Computed values

| compound | space group | experimental value | theory | pressure derivative of the highest mode frequency [cm-1/GPa] | Gruneisen parameter of the highest phonon mode | γ_min for phonon modes with ω ≥ 50 cm-1 | K_0 [GPa] |
|---|---|---|---|---|---|---|---|
| orthorhombic Nb₃SiC | Cmcm, #63 | - | DFT (r2SCAN) | 3.9 | 1.31 | 0.98 | 228 |
| cubic Mg-Hf-Rh compound MgHfRh₂ | Fm3̄m, #225 | - | DFT (r2SCAN) | 2.8 | 1.58 | 1.58 | 171 |
| orthorhombic ordered Ga₀.₂Al₀.₈P | Imm2, #44 | - | DFT (r2SCAN) | 6.0 | 1.19 | -1.1 | 90 |
| CsNa2Cl3·2H2O | C2/c | - | DFT (r2SCAN) | -12.6 | -0.07 | -0.16 | 21 |
| trigonal Pb₃Ga₃SbSi₂O₁₄ | P321, #150 | - | DFT (r2SCAN) | 4.6 | 0.52 | -0.7 | 112 |
| tetragonal scheelite BiVO₄ | I4₁/a, #88 | BiVO4 (C2/c): bulk modulus = 150 GPa | DFT (r2SCAN) | 3.1 | 0.53 | -0.6 | 139 |
| orthorhombic strontium calcium tin oxide (SrCaSn₂O₆) | Pmn2₁, #31 | - | DFT (r2SCAN) | 6.7 | 1.49 | 0.4 | 163 |
| FeNbO4 | C2/m | - | r²SCAN+U | 5.4 | 1.09 | -1.53 | 177 |
| melilite-type Ca₂MgSi₂O₇ | - | bulk modulus = 93.5 GPa (powder, synchrotron X-ray diffraction) | DFT (r2SCAN) | 7.4 | 0.70 | 0.11 | 97 |
| ilmenite NiTiO₃ | R3̄, #148 | - | r²SCAN+U | 3.5 | 1.00 | 0.75 | 199 |
| cubic cobalt copper nitride (Co₃CuN) | Pm3̄m, #221 | - | DFT (r2SCAN) | 5.5 | 1.75 | 1.3 | 214 |
| ScMn6Ge6 | P6/mmm | - | DFT (r2SCAN) | 5.0 | 2.04 | 0.91 | 139 |
| EuPt2 | Fd-3m | - | DFT (r2SCAN) | 3.7 | 2.61 | 0.8 | 146 |
| hexagonal GaN | - | bulk modulus = 210 GPa (wurtzite, Brillouin scattering) | DFT (r2SCAN) | 4.5 | 1.27 | -0.3 | 197 |
| AgBiIn4S8 | R3m | - | DFT (r2SCAN) | 7.7 | 1.52 | 0.3 | 67 |
| orthorhombic gadolinium niobium oxide (Gd₃NbO₇) | C222₁, #20 | - | DFT (r2SCAN) | 3.8 | 0.62 | -2.8 | 136 |
| cubic sodium lithium antimonide (NaLi₂Sb) | Fm3̄m, #225 | - | DFT (r2SCAN) | 12.1 | 1.25 | 1.25 | 31 |
| stannite Cu₂ZnSnS₄ | - | Cu2ZnSnS4 (ordered kesterite, I-4): bulk modulus = 74 GPa (300 K, high-pressure powder XRD) | DFT (r2SCAN) | 6.3 | 1.41 | -0.8 | 77 |
| cubic ordered W₀.₅Mo₀.₅ | Fd3̄m, #227 | - | DFT (r2SCAN) | 1.4 | 1.89 | 1.69 | 295 |
| orthorhombic titanium ruthenium oxide (TiRu₃O₈) | Immm, #71 | - | DFT (r2SCAN) | 4.8 | 1.68 | -6.2 | 255 |
| tetragonal Ta-W compound Ta₅W₃ | P4/mmm, #123 | - | DFT (r2SCAN) | 1.5 | 1.83 | 1.45 | 238 |
| orthorhombic zinc aluminum chromium sulfide (ZnAlCrS₄) | Imma, #74 | - | DFT (r2SCAN) | 7.1 | 1.60 | -0.2 | 95 |
| tetragonal ordered Sn₀.₂₅Ge₀.₇₅ | P4̄m2, #115 | - | DFT (r2SCAN) | 4.8 | 1.12 | -1.4 | 61 |
| tetragonal ordered Hf₀.₅Ti₀.₅O₂ | I4₁/a, #88 | Hf0.5Ti0.5O2 (columbite-type (alpha-PbO2), disordered cations, Pbcn): bulk modulus = 147 GPa (ceramic, 300 K, high-pressure x-ray diffraction) | DFT (r2SCAN) | 3.0 | 0.81 | -3.6 | 215 |
| Ba3CoSb2O9 | P63/mmc | - | r²SCAN+U | 7.6 | 1.16 | 0.37 | 114 |
| monoclinic silver bismuth selenide (Ag₃BiSe₄) | C2/m, #12 | - | DFT (r2SCAN) | -0.5 | -0.12 | -1.4 | 50 |
| orthorhombic calcium magnesium chromium nitride (CaMg₂CrN₄) | Pmn2₁, #31 | - | DFT (r2SCAN) | 5.6 | 0.74 | -0.3 | 118 |
| orthorhombic Fe-Co-Al compound FeCo₆Al₅ | Cmmm, #65 | - | DFT (r2SCAN) | 3.8 | 1.65 | 1.46 | 180 |
| monoclinic BiSbTe₃ | P2/m, #10 | - | r²SCAN+rVV10 | 2.1 | 0.40 | 0.2 | 28 |
| monoclinic Cd₂Ge₂AsP₃ | C2, #5 | - | DFT (r2SCAN) | 8.1 | 1.52 | -1.4 | 70 |
| AgMgInSe3 | Cm | - | r²SCAN+rVV10 | 9.2 | 1.58 | -2.0 | 52 |
| tetragonal AgCuCdSiS₄ | I4̄, #82 | - | DFT (r2SCAN) | 7.6 | 1.11 | 0.3 | 73 |